Calculated properties

MACE-MPA-0 (machine-learned potential) run on β-cobalt finished: volume per atom = 10.9 Å^3/atom; vs measured: volume 11.13 Å³/atom (291 K, diffraction)
PBE+U run on orthorhombic NaCrGa4O8 (space group Pmna, no. 53) finished: lattice constant a = 6.044 angstrom, lattice constant b = 5.968 angstrom, cell parameter along the c axis = 8.380 angstrom
GGA-PBE run on tetragonal CuAl3 (space group P4/mmm, no. 123) finished: DOS within ~0.2 eV of EF = 0.299 states/eV per atom, shear modulus (VRH average) = 46.33 GPa, polycrystalline Young's modulus (Hill) = 119.2 GPa, energy relative to the Cmmm phase = -45.17 meV atom⁻¹, polycrystalline transverse sound velocity = 3.419 km s⁻¹, Debye temperature ΘD from the average sound velocity = 458.9 K
GGA-PBEsol run on trigonal SnSiO4 (space group P321, no. 150) finished: direction-averaged hole mass mh (harmonic mean) = 1.526 m_e
SevenNet-l3i5 (machine-learned potential) run on hexagonal CoPdGe (space group P-62m, no. 189) finished: ΔEf = -0.33 eV atom⁻¹
MACE-MPA-0 (machine-learned potential) run on cubic RbO (space group F-43m, no. 216) finished: volume per atom = 31.4 Å^3/atom
GGA-PBE run on monoclinic Na2Bi2S3Te (space group Cm, no. 8), +0.8% strain applied along the [100] axis finished: distance from sulfur to the furthest atom in its first coordination sphere = 3.297 angstrom, average transverse strain = -0.153 %
PBE+D3(BJ) run on TiSn3S7Se (space group P3m1) finished: volume per atom = 22.0 Å^3/atom
r²SCAN+D3(BJ) run on orthorhombic AuSe2NbO7 (space group Cmcm, no. 63) (remark: doubtful) finished: calculated lowest direct bandgap = 1.008 eV
HSE run on CaCdCl4, two-dimensional (2D) nanosheet, uniaxial strain of -3% in the sheet plane, transverse to the shortest primitive vector finished: electron affinity = 3.49 eV
PBE0 run on hexagonal Cs2YAsSe (space group P-6m2, no. 187), +1% (0001) biaxial strain (remark: doubtful: the step to a band edge, which was taken from another method's bands, may not hold here) finished: calculated lowest direct bandgap = 1.251 eV
rVV10 run on monoclinic CaZnCl4 (space group P2/m, no. 10) finished: volume per atom = 24.4 Å^3/atom
SevenNet-0 (machine-learned potential) run on cubic ThRh2 (space group Fd-3m, no. 227) finished: volume per atom = 18.7 Å^3/atom; vs measured: ThRh2 (P63/mmc): volume 18.09 Å³/atom (diffraction)
PBE+D3(BJ) run on monoclinic Nb2O5 (niobium(V) oxide) (space group P2_1/m, no. 11) finished: direction-averaged hole mass mh (harmonic mean) = 3.944 m_e
GGA-PBE run on tetragonal GaBP2 (space group P-4m2, no. 115), using the InBP2 cell parameters finished: single-crystal elastic constant C33 = 153.8 GPa, single-crystal elastic constant C44 = 69.66 GPa, Hill-averaged Poisson ratio = 0.097, longitudinal wave velocity of the polycrystalline aggregate = 6.678 km s⁻¹, polycrystalline transverse sound velocity = 4.462 km s⁻¹, Debye temperature ΘD from the average sound velocity = 553.3 K
MS2 run on monoclinic Ti2PdNiSi4 (space group Pm, no. 6) (remark: doubtful: it includes the strain energy of another functional's geometry) finished: ΔEf = -0.35 eV atom⁻¹